{"formula": "InAlN2", "sg": "P3m1", "case": "+2% biaxial strain in the (11-20) plane", "xc": "DFT-PBEsol", "energy relative to the unstrained cell [meV/atom]": 9.990, "mean in-plane stress, positive in tension [GPa]": 6.220}
{"formula": "PbSnTe₂", "sg": "No. 166", "xc": "DFT-PBEsol", "remark": "without LO-TO splitting", "highest zone-center phonon frequency [cm⁻¹]": 110, "experiment": "Pb0.5Sn0.5Te (alloy, cubic rocksalt, Fm-3m): highest zone-centre phonon 41.13 cm⁻¹ (300 K, inelastic neutron scattering)"}
{"formula": "InSc3O6", "sg": "Pm", "case": "at 8 GPa", "xc": "DFT-PBE", "mean electron effective mass [electron masses]": 0.54}
{"formula": "xifengite (Fe₅Si₃)", "case": "-3.6% equibiaxial strain in (0001)", "xc": "DFT (LDA)", "net magnetic moment [μB per atom]": 0.83, "experiment": "unstrained Fe5Si3 (D8_8 (Mn5Si3 type), P63/mcm): saturation moment per atom 0.606 μB (0 K)"}
{"formula": "CdCl2", "sg": "R-3m", "case": "+2% biaxial strain in the (0001) plane", "xc": "revPBE+D3(BJ)", "mean electron effective mass [electron masses]": 0.37}
{"formula": "InB₅As₂Sb₄", "sg": "No. 156", "xc": "DFT-r2SCAN", "lattice constant a [Å]": 3.745, "lattice constant c [Å]": 18.71, "density [g/cm³]": 5.886, "mean distance to the nearest neighbour [Å]": 2.228}
{"formula": "Zr4NbN5", "sg": "R-3m", "xc": "DFT-r2SCAN", "density of states within about 0.2 eV of the Fermi level [states/eV per atom]": 0.357}
{"formula": "zinc-blende gallium nitride", "case": "at p = 3 GPa", "xc": "GW (G0W0 from LDA)", "calculated smallest direct gap [eV]": 2.893, "experiment": "GaN (zincblende, F-43m) at ambient pressure: band gap 3.27 eV (direct)"}
{"formula": "GdPd₃", "sg": "No. 221", "case": "+1.6% (110) biaxial strain, out-of-plane dimension fixed", "xc": "DFT-r2SCAN", "remark": "doubtful", "density of states within about 0.2 eV of the Fermi level [states/eV per atom]": 0.333, "spin polarisation near the Fermi level [%]": -2.01}
{"formula": "Ca₄SbB₃O₁₀", "sg": "No. 8", "xc": "HSE06@PBE", "calculated band gap [eV]": 4.02}
{"formula": "ordered Pb₃Hg₀.₅Zn₀.₅Se₄", "sg": "No. 10", "case": "-2.4% equibiaxial strain in (001)", "xc": "DFT-PBE", "longest distance from Hg to its first shell of neighbours [Å]": 2.563, "strain normal to the (001) plane [%]": 1.472}
{"formula": "Ga2AlAs3", "sg": "Imm2", "case": "-1% biaxial strain in the (001) plane", "xc": "PBE0@PBE", "calculated band gap [eV]": 2.39}
{"formula": "Li₆MgI₈", "sg": "No. 225", "xc": "HSE06@PBE", "calculated smallest direct gap [eV]": 4.396}
{"formula": "nickel orthotellurate", "sg": "No. 146", "case": "-1% equibiaxial strain in (0001)", "xc": "DFT-r2SCAN", "strain normal to the (0001) plane [%]": 0.906}
{"formula": "ordered MnNi₂In₀.₅Ga₀.₅", "sg": "No. 166", "case": "uniaxially strained by -3.6% along [11̄00], zero transverse strain", "xc": "DFT-PBEsol", "remark": "doubtful", "energy relative to the unstrained cell [meV/atom]": 15.82}
{"formula": "Li₅BiO", "sg": "No. 216", "xc": "DFT-PBEsol", "calculated band gap [eV]": 0.19}
{"formula": "Li2O", "sg": "Fm-3m", "xc": "r²SCAN+D3(BJ)", "mean electron effective mass [electron masses]": 0.51}
{"formula": "ZB indium phosphide", "case": "[110]–[001] shear strain: +2.4%", "xc": "Vashishta (force field)", "lowest optical phonon at the zone centre (negative if imaginary) [cm⁻¹]": 317.6}
{"formula": "ordered Eu₃O₂Cl₁.₅Br₀.₅", "sg": "No. 31", "xc": "PBE+U", "net magnetic moment [μB per atom]": 3.00}
{"formula": "D03-ordered triiron aluminide", "xc": "RPBE", "volume [Å³ per atom]": 12.3}
{"formula": "ScGa3N4", "sg": "P-6m2", "xc": "DFT (LDA)", "volume [Å³ per atom]": 11.4}
{"formula": "ordered Sn₀.₅Si₀.₁₂₅Ge₀.₃₇₅", "sg": "No. 6", "xc": "DFT-PBE", "formation energy [eV per atom]": 0.05}
{"formula": "ordered AlP₀.₇₅As₀.₂₅", "sg": "No. 160", "xc": "r²SCAN+D3(BJ)", "mean electron effective mass [electron masses]": 0.32}
{"formula": "WMoRu₅Ir", "sg": "No. 38", "xc": "DFT-PBEsol", "formation energy [eV per atom]": -0.15}